## alpha-PbO2-type MgH2, point defect Li(i)^{0}, 24-site supercell
revTPSS results
theoretical widest gap near the Fermi level: 4.246 eV
theoretical gap between filled and empty levels: 0.000 eV

## WMoTe4 (space group Pmn21), sheet, 1 layer
PBE+D3(BJ) results
work function: 4.41 eV

## ZnSiPAs (space group No. 160)
GGA-PBEsol results
density of states within about 0.2 eV of the Fermi level: 0.281 states/eV per atom
mean Fermi velocity: 4.434 10⁵ m/s

## SnGe4Si (space group No. 1), point defect As(Sn), 1 out of 6
r²SCAN results
remark: doubtful: it includes the strain energy of another functional's geometry
substitution energy: 0.42 eV

## antifluorite Na2S (111) (space group No. 225), film 7.5 angstroms in thickness
GGA-PBE results
ionization potential: 4.00 eV

## TaMo (100) (space group No. 65), film 6.5 angstroms in thickness
PET-OMat-S (machine-learned potential) results
surface energy: 3.06 J/m²

## HfZrCN (space group No. 123), point defect B(i)^{0}, 32-site supercell
GGA-PBEsol results
largest shift of a host atom: 0.445 Å

## Pb2CdS2Se (space group No. 156), point defect Se(Pb)^{0} (next to 6 S), 24-site supercell
GGA-PBEsol results
mean outward shift of the defect site's first shell of neighbours: -0.092 Å
largest shift of a host atom: 0.489 Å

## Na2PdC2 (space group No. 164), point defect Ag(Pd), 1 out of 6
AM05 results
remark: doubtful
net spin moment of the cell: 0.002 μB
largest spin moment on one atom: 0.000 μB

## PbCdTe2 (11-20) (space group No. 166), film 4.5 angstroms in thickness
RPBE results
electron affinity: 3.57 eV

## In3PSb2 (11-20) (space group No. 156), film 6.7 angstroms in thickness
GGA-PBEsol results
mean distance to the nearest neighbour: 2.681 Å
distance between the film's outermost nuclei: 5.231 Å
shortest distance between two atoms: 2.519 Å

## orthorhombic SnSe (space group No. 62), 2D sheet, 2-layer
rev-vdW-DF2 results
ionization potential: 4.54 eV
experiment: SnSe (orthorhombic (GeS-type, Pnma)): ionisation energy 4.92 eV ((100) face, XPS secondary cut-off)

## L11 PtCu (11-20), film 9.6 angstroms in thickness
PET-OMAD-S (machine-learned potential) results
surface energy: 2.13 J/m²

## FeNiB (110) (space group No. 69), film 7.1 angstroms in thickness
GGA-PBEsol results
work function: 4.64 eV

## KBiS2 (space group P4/mmm), (110) surface, 14.8 Å film
GGA-PBE results
remark: doubtful: it includes the strain energy of another functional's geometry
surface energy: -0.02 J/m²

## Ge4Si3C (010) (space group No. 8), film 7.5 angstroms in thickness
DFT-LDA results
remark: doubtful: it includes the strain energy of another functional's geometry
surface energy: 1.07 J/m²